At the AM05 level, Li2PbGeSe4 (I-42m) (remark: without LO-TO splitting) shows a highest phonon wavenumber at q = 0 (without LO–TO splitting) of 384 cm^-1. At the DFT-PBEsol level, orthorhombic MgCd3Se3Te (Pmm2) shows a mean density of states in a window of roughly ±0.2 eV centred on E_F of 0.207 states/eV per atom. At the DFT (LDA) level, tetragonal La2CoGa8 (P4/mmm) (ε = +2% along [100], all other strain components zero) shows a mean density of states in a window of roughly ±0.4 eV centred on E_F of 0.444 states/eV per atom. According to rSCAN, KNaBeGeI6 (R3) (remark: doubtful: it includes the strain energy of another functional's geometry) has a formation enthalpy of -1.0 eV atom⁻¹. According to DFT-PBEsol, Pt2S3Te (P-1) has a longest Pt–X distance (X = first-shell neighbor) of 2.636 Å. At the rev-vdW-DF2 level, monoclinic InGaAlTe3 (Cm) shows an orientationally averaged effective hole mass (harmonic average) of 0.574 m0. At the PET-OMat-S (machine-learned potential) level, tetragonal Ti2Fe2RhCuAl2 (P-4m2) shows a G_Hill of 86.87 GPa, an aggregate Young's modulus Y (VRH) of 222.1 GPa, a stiffness matrix element C11 of 292.5 GPa, a stiffness matrix element C12 of 95.62 GPa, a stiffness matrix element C13 of 115.6 GPa and a stiffness matrix element C33 of 265.4 GPa. At the r²SCAN+D4 level, monoclinic Ga3S4 (C2/m) shows a formation enthalpy of -0.7 eV atom⁻¹. According to hybrid DFT (HSE06), orthorhombic ZnSiO3 (Ibam) (-2% uniaxial deformation along [001]) has a calculated E_g of 5.5 eV. According to r²SCAN+rVV10, rhombohedral MgSc2S4 (R-3m) has a conduction-band effective mass of 1.51 m0. At the DFT-PBEsol level, monoclinic Zr4RhPdP2 (Pm) shows a formation enthalpy of -1.1 eV atom⁻¹. According to EAM (force field), tetragonal FeCo2PdNi4 (P-4m2) has a bulk modulus K of 160 GPa. At the vdW-DF3-opt2 level, half-Heusler HfPtPb shows an orientationally averaged effective hole mass (harmonic average) of 0.236 m0, a G_Hill of 55.24 GPa, an aggregate Young's modulus Y (VRH) of 145.8 GPa, a stiffness matrix element C11 of 197.2 GPa and a stiffness matrix element C12 of 103.0 GPa. According to hybrid DFT (HSE06), monoclinic HfRe2S3Se2Te (Cm) has a calculated E_g of 0.8 eV. At the PET-OMat-S (machine-learned potential) level, tetragonal CsKCu2C4 (P4/mmm) (biaxial ε_∥ = +1.5%, (001) plane) shows an energy relative to the unstrained structure of 1.528 meV/atom and a mean in-plane normal stress in the tension-positive convention of 0.618 GPa. At the DFT (r2SCAN) level, orthorhombic PdCoNi4 (Pmmm) shows a magnetic moment per atom of 0.9 Bohr magnetons per atom. According to PBEsol+DMFT, rhombohedral Ag3Mn3VS8 (R-3m) (biaxial ε_∥ = +1.5%, (0001) plane) has a maximum dynamically screened moment of a d shell in the paramagnetic state of 3.605 μB and a largest instantaneous d-shell magnetic moment of 3.780 μB. According to hybrid DFT (HSE06), hexagonal Mo (P6/mmm) has an atomic volume of 16 A^3/atom. Experiment gives Mo (Im-3m) a volume of 15.58 Å³/atom (diffraction). According to MACE-MPA-0 (machine-learned potential), CoNi2Si4 (R-3m) has a bulk modulus K of 149 GPa. According to WC, tetragonal AuAg4 (I4/m) has a mean density of states in a window of roughly ±0.2 eV centred on E_F of 0.267 states/eV per atom. At the DFT-PBEsol level, orthorhombic Ti2OF5 (Imm2) shows a power reflection coefficient at 589 nm of 2.127 %, an index of refraction at 589 nm of 1.266, an absorption index k at 589 nm of 0.198 and an index of refraction at 193 nm of 1.829. According to HSEsol, tetragonal Au5GaP (P4/mmm) has a mean density of states in a window of roughly ±0.2 eV centred on E_F of 0.280 states/eV per atom. According to DFT (r2SCAN), CaLaPt2Ni6B2 (P6/mmm) (-1% biaxial strain in the (0001) plane) has a lattice strain perpendicular to the (0001) planes of 0.669 %. According to GLLB-SC, C16H24B2P2 (P-1) (at 2 GPa) has a conduction-band effective mass of 2.46 m0. According to hybrid DFT (HSE06), orthorhombic InGaPAs (Pmm2) (+1.6% equibiaxial strain in (001), other strain components zero) has an average nearest-neighbor distance of 2.496 Å, a shortest In–neighbor distance in the first coordination shell of 2.566 Å and a longest In–X distance (X = first-shell neighbor) of 2.631 Å. According to SevenNet-l3i5 (machine-learned potential), tetragonal Ni5TlP (P4/mmm) has a G_Hill of 46.38 GPa, an aggregate Young's modulus Y (VRH) of 125.7 GPa, a stiffness matrix element C11 of 222.2 GPa, a stiffness matrix element C12 of 141.1 GPa, a stiffness matrix element C13 of 103.3 GPa and a stiffness matrix element C33 of 182.6 GPa. At the HSE06+D3 level, hexagonal CHF3 (P6_3) (pressure: 8 GPa) shows a crystallographic density D_x of 2.674 g/cm3, an average nearest-neighbor distance of 1.233 Å and a mean first-shell distance at the F site of 1.337 Å. At the vdW-DF-C09 level, cubic LiNbIrIn (F-43m) shows a lowest Γ-point phonon frequency excluding acoustic modes (imaginary reported as negative) of 173.9 cm^-1. According to DFT-PBEsol, orthorhombic Sr2P2O5 (Immm) (remark: doubtful: the gap is so narrow that the bands may be inverted) has an orientationally averaged effective hole mass (harmonic average) of 0.595 m0. At the SevenNet-l3i5 (machine-learned potential) level, tetragonal NdScAs (I4/mmm) shows a stiffness matrix element C44 of 29.59 GPa, a Poisson's ratio ν_H in the Hill approximation of 0.296, a longitudinal wave velocity of the polycrystalline aggregate of 4.288 km s⁻¹, a polycrystalline transverse sound velocity of 2.307 km s⁻¹ and a θ_D from the mean sound velocity of 266.5 K. According to PBEsol+DMFT, monoclinic NiGe2 (C2/m) (+3% uniaxial deformation along [100]) has a maximum dynamically screened moment of a d shell in the paramagnetic state of 0.041 μB, a largest instantaneous d-shell magnetic moment of 0.998 μB and a quasiparticle mass enhancement factor m*/m_b of 1.116. At the optPBE-vdW level, trigonal Hf2LiNi3Al2 (P3m1) (remark: doubtful: it includes the strain energy of another functional's geometry) shows a formation enthalpy of -0.5 eV atom⁻¹.